According to DFT (r2SCAN), Be₂SeTe(110) (I4̄2d) (11.4 Å thin film) has an E_vac − E_CBM of 3.40 eV. According to r2SCAN+SOC, Nb₂Ta₈C₇S (Cm) (closely spaced dopants) (remark: doubtful: it includes the strain energy of another functional's geometry) has a pair binding energy (negative = bound) of -0.590 eV. According to DFT (r2SCAN), SnZr₃O₈ (P4̄3m) has an a of 5.128 Å. According to DFT (LDA), Ga₂Ni₂LaMg(112̄0) (P3̄m1) (6.3 Å thin film) (remark: doubtful: it includes the strain energy of another functional's geometry) has a surface formation energy of 1.44 J/m2. According to SCAN+rVV10, vanadium at the mercury position (site 4 of 4) in Hg₇STe₆ (I4̄m2) (1/14 substitution) (remark: doubtful: it includes the strain energy of another functional's geometry) has an energy of substitution of 0.13 eV. At the GAM level, ruthenium at the niobium position in AlB2-type NbB₂ (P6/mmm) (with 25% ruthenium) (remark: doubtful) shows a N(E) within ~0.4 eV of E_F of 0.424 states/eV per atom. According to SG4, Mo3Ge2Si4 (I4/mmm) has a N(E) within ~0.4 eV of E_F of 0.164 states/eV per atom, a G_Hill of 178.9 GPa, a Hill-averaged Young's modulus of 418.0 GPa, a single-crystal elastic constant C11 of 396.3 GPa, a single-crystal elastic constant C12 of 121.3 GPa and a single-crystal elastic constant C13 of 94.80 GPa. At the DFT (r2SCAN) level, Sc₂Se₃(010) (P2₁/m) (13.3 Å thin film) shows an E_vac − E_CBM of 4.41 eV. According to GW (G₀W₀@r2SCAN), Nb substituting for Ge in post-perovskite MgGeO3 (Cmcm) (1 in 6) has a calculated largest spacing between adjacent energy levels near the Fermi level of 2.514 eV and a calculated E_gap (HOMO-LUMO) of 2.043 eV. Experiment gives undoped MgGeO3 (Pbca) an optical gap of 5.68 eV (polycrystal, 295 K, diffuse reflectance). At the hybrid DFT (HSE06) level, CaLaInGa (F-43m) (remark: doubtful: it includes the strain energy of another functional's geometry) shows a ΔH_f of -0.53 eV atom⁻¹. According to hybrid DFT (HSE06), Sc₂GeSe (P4/mmm) has a calculated band gap of 0.00 eV. At the TASK level, CsI₂Br(001) (Pnma) (4.8 Å thin film) shows a calculated band gap of 2.81 eV.